First-principles data

According to hybrid DFT (HSE06), In₃S₄ in Cmmm ([010] axis strained uniaxially by -2%) has a calculated band gap of 0.00 eV.
According to DFT (r2SCAN), MgIn₂SnN₄ in I4̄2m (keeping the MgIn₂GeN₄ lattice) has an elastic constant C33 of 205.9 GPa, an elastic constant C44 of 93.69 GPa, a Poisson's ratio (Hill average) of 0.375, a longitudinal speed of sound in a polycrystal of 6.330 km/s, a transverse speed of sound in a polycrystal of 2.829 km/s and an elastic Debye temperature of 397.8 K.
At the HSE06+D3 level, La₂GeBr₂ in R3̄m shows a density of 4.996 g/cm³, a mean distance to the nearest neighbour of 3.071 Å, a lattice constant a of 4.406 Å, a lattice constant c of 30.27 Å and a mean distance from the Ge site to its 6 nearest neighbours of 3.058 Å.
At the hybrid DFT (HSE06) level, Ca2YS3 in P-3m1 shows a bulk modulus of 72 GPa.
At the SCAN+rVV10 level, In2O2ClBr in Pmm2 (on the lattice of Tl2O2ClBr) shows an electron effective mass of 0.31 electron masses.
At the MACE-MPA-0 (machine-learned potential) level, La₃Cu₂Ge₄ in C2/m shows a formation energy of -0.74 eV per atom.
At the DFT (r2SCAN) level, Ta4Co in Ibam shows a density of states within about 0.2 eV of the Fermi level of 0.777 states/eV per atom.
According to DFT (PBEsol), U4B3C5 in Pmm2 (+1.2% uniaxial strain along [100]) has a volume of 11.3 Å³ per atom.
According to SCAN, gallium ferrite in P6₃/mmc has a magnetic moment of 1.00 μB per atom. In experiments on FeGaO3 (orthorhombic Pc2_1n, Pna21), the saturation moment per atom is 0.09 μB (ceramic, 5 K, vibrating sample magnetometry).
At the DFT (r2SCAN) level, CeScNi₂Bi₂ in P4̄m2 shows a density of states within about 0.2 eV of the Fermi level of 0.360 states/eV per atom, a spin polarisation near the Fermi level of 69.50 % and a largest spin moment on one atom of 0.873 μB.
At the PET-MAD-S 1.6 (machine-learned potential) level, LaLiCu2Ni2 in P-3m1 (+2% biaxial strain in the (10-10) plane) shows a volume of 16.0 Å³ per atom.
According to CHGNet 0.3.0 (machine-learned potential), Hf4Fe4Cu2Rh2AlIn3 in Fmm2 (+0.5% biaxial strain in the (001) plane) has a volume of 15.8 Å³ per atom.
At the hybrid DFT (HSE06) level, Cs2RbSbF6 in Fm-3m shows a density of 4.180 g/cm³, a mean distance to the nearest neighbour of 2.496 Å, a lattice constant a of 9.771 Å and a mean distance from the Rb site to its 6 nearest neighbours of 2.694 Å.
According to hybrid DFT (HSE06), kesterite CdCu₂GeSe₄ has a formation energy of -0.47 eV per atom.
At the DFT (PBEsol) level, Pb₃MgS₄ in Pmn2₁ shows a formation energy of -0.72 eV per atom.
According to DFT (r2SCAN), Ti4Al in I4/mmm has a density of 4.277 g/cm³, a mean distance to the nearest neighbour of 2.857 Å, a lattice constant a of 2.904 Å, a lattice constant c of 20.11 Å and a mean distance from the Ti site to its 14 nearest neighbours of 3.054 Å.
At the DFT (r2SCAN) level, Bi₄SnS₄ in C2/m shows a density of 6.581 g/cm³, a mean distance to the nearest neighbour of 2.755 Å, a lattice constant a of 14.31 Å, a lattice constant b of 4.175 Å, a lattice constant c of 10.70 Å and a β of the conventional cell of 121.2 °.
According to DFT (r2SCAN), C₁₃H₁₁Br₂N₂Sb in Cm (under 8 GPa) (remark: doubtful: two programs disagree under PBEsol) has a change in volume of -28.60 %.
At the hybrid DFT (HSE06) level, bilayer nickelate La326 shows a formation energy of -2.66 eV per atom.
According to PET-OMAD-S (machine-learned potential), Sb₅Se₄ in I4/m has a formation energy of 0.02 eV per atom.
At the PBEsol+SOC level, VRuCrPt in Pmmm shows a density of states within about 0.2 eV of the Fermi level of 1.012 states/eV per atom.
At the DFT (r2SCAN) level, ordered Sn₀.₁₂₅Ge₀.₆₂₅Si₀.₂₅ in Pmm2 shows a formation energy of 0.05 eV per atom.
At the DFT (PBEsol) level, In₇P₅As₂ in I4̄m2 (+4.5% equibiaxial strain in (100)) shows a volume of 27.8 Å³ per atom.
At the hybrid DFT (HSE06) level, Na2Zn2SbAs in P-4m2 shows a formation energy of -0.31 eV per atom.
According to sX-LDA, ruthenium (+1.6% biaxial strain in (0001), no Poisson relaxation) has a density of states within about 0.2 eV of the Fermi level of 0.687 states/eV per atom and a mean Fermi velocity of 8.594 10⁵ m/s.
According to DFT (r2SCAN), Cr₅Ge₃ in I4/mcm has a lattice constant a of 9.230 Å, a lattice constant c of 4.664 Å, a density of 7.988 g/cm³ and a mean distance to the nearest neighbour of 2.395 Å. Measurements on it find a = 9.427, c = 4.786 Å (D8m).
At the DFT (PBEsol) level, CuHfF₆ in R3̄m (keeping the MnHfF₆ lattice) shows a density of states within about 0.2 eV of the Fermi level of 0.899 states/eV per atom.
At the DFT (r2SCAN) level, Ba₂Bi₂O₇ in C2/m shows a density of 5.598 g/cm³, a mean distance to the nearest neighbour of 2.111 Å, a lattice constant a of 7.340 Å, a lattice constant b of 11.43 Å, a lattice constant c of 5.849 Å and a β of the conventional cell of 103.4 °.
At the vdW-DF level, AuLi₂S₂ in I4/mmm shows a density of states within about 0.2 eV of the Fermi level of 0.454 states/eV per atom.
At the rev-vdW-DF2 level, Cr2NiAu in P4/mmm (+2.4% uniaxial strain along [110]) shows a density of states within about 0.4 eV of the Fermi level of 1.091 states/eV per atom and a largest spin moment on one atom of 2.190 μB.
According to PBEsol+DMFT, Co₆CdHg₂Si₃ in Cmmm has a calculated band gap of 0.00 eV.
According to r2SCAN+rVV10, Co₃CuSe₄S₄ in C2/m has a density of states within about 0.4 eV of the Fermi level of 0.461 states/eV per atom.